According to HSE06+D3(BJ), BiInSb2S6 in Cm has a calculated E_g^dir of 1.550 eV.

According to GW (G₀W₀@r²SCAN), SnSi5C6 in P3m1 has a calculated E_g^dir of 3.481 eV.

According to DD-r²SCANH, YAgTe2 in P-421m has a calculated E_g^dir of 1.673 eV.

At the HSE06 hybrid DFT level, SnO2 in P21/c shows a calculated E_g^dir of 2.751 eV. Measurements on SnO2 (P42/mnm) find a band gap of 3.6 eV (300 K, optical).

According to r2SCAN meta-GGA, BaIBr in Pnma has a calculated E_g^dir of 3.980 eV. In the lab, it shows a band gap of 5.58 eV (measured exciton peak).

At the DD-RSH-CAM level, Sr2CdO3 in P-3m1 shows a calculated E_g^dir of 4.799 eV.

According to evGW0@r²SCAN, Sr2Sb2O2S3 in C2/m has a calculated E_g^dir of 2.106 eV. When Sr2Sb2O2S3 (P21/c) is measured, the band gap is 2.44 eV (powder, diffuse reflectance).

At the DD-RSH-CAM level, KLiMgO2 in C2/m shows a calculated E_g^dir of 7.420 eV.

According to GW (G₀W₀@r²SCAN), BaScLiSSe2 in Cmcm (biaxially strained by +2% in the (100) plane, cell otherwise fixed) has a calculated E_g^dir of 2.931 eV.

According to DFT-LDA, LiNaAl2S4 in I-4 has a calculated E_g^dir of 3.640 eV.

At the DFT-LDA level, ZrO2 in P42/nmc (at a pressure of 10 GPa) shows a calculated E_g^dir of 4.182 eV. Experimentally, ZrO2 (tetragonal, P42/nmc) has a smallest direct gap of 5.87 eV (film, nanostructure, 5 nm layers in Al2O3 nanolaminate, Al2O3 absorption subtracted, optical transmission and reflection).

At the GW (G₀W₀@r²SCAN) level, In2GaP3 in I-4m2 (at 4 GPa) shows a calculated E_g^dir of 1.964 eV.

At the RS-DDH level, HgPtCl6 in C2/m (-1.5% uniaxial deformation along [001]) shows a calculated E_g^dir of 3.144 eV.

According to HSE06 hybrid DFT, chalcopyrite CuAlTe2 has a calculated E_g^dir of 2.200 eV. In the lab, it shows a band gap of 2.06 eV (approximate).

At the DFT-LDA level, cubic BaZrO3 in Pm-3m (+1% uniaxial deformation along [001]) shows a calculated E_g^dir of 3.285 eV. In the lab, unstrained BaZrO3 (cubic perovskite, Pm-3m) shows a smallest direct gap of 4.89 eV (UV-visible transmittance).

According to GLLB-SC, InAl2N3 in Imm2 (+1% isotropic strain within the (010) plane) has a calculated E_g^dir of 3.151 eV.

According to DFT (PBEsol), orthorhombic LaGaO3 in Pnma (+4.5% shear strain between [001] and [010]) has a calculated E_g^dir of 3.747 eV. Measurements on unstrained LaGaO3 (Pnma) find a band gap of 4.4 eV.

At the rev-vdW-DF2 level, Rb2KTlI4 in P2/m shows a calculated E_g^dir of 3.401 eV.

At the HSE06 hybrid DFT level, Sr2CaSnTe2Se2 in P2/m (applied [001]–[010] shear of +2.4%) shows a calculated E_g^dir of 2.320 eV.

According to HSE06+D3(BJ), 3R-MoSe2 in R3m (-0.75% uniaxial strain along [11-20]) has a calculated E_g^dir of 1.942 eV. Experiment gives unstrained MoSe2 (P63/mmc) a smallest direct gap of 1.42 eV (bulk).

At the r²SCAN+D3(BJ) level, ZnS in P63mc (at a pressure of 10 GPa) shows a calculated E_g^dir of 3.194 eV. In experiments on ZnS (β, F-43m) at ambient pressure, the band gap is 3.6 eV (0 K).

According to WC, ScAg3As2O8 in C2/m has a calculated E_g^dir of 1.198 eV.

According to HSE06 hybrid DFT, beta-Si3N4 in P63/m (+3.38% shear strain between [0001] and [1-100]) has a calculated E_g^dir of 6.027 eV. Measurements on unstrained Si3N4 (Fd-3m) find a band gap of 4.85 eV (powder, soft X-ray emission and absorption).

According to r2SCAN meta-GGA, Ag2PbSnS2Se2 in C2 has a calculated E_g^dir of 1.351 eV.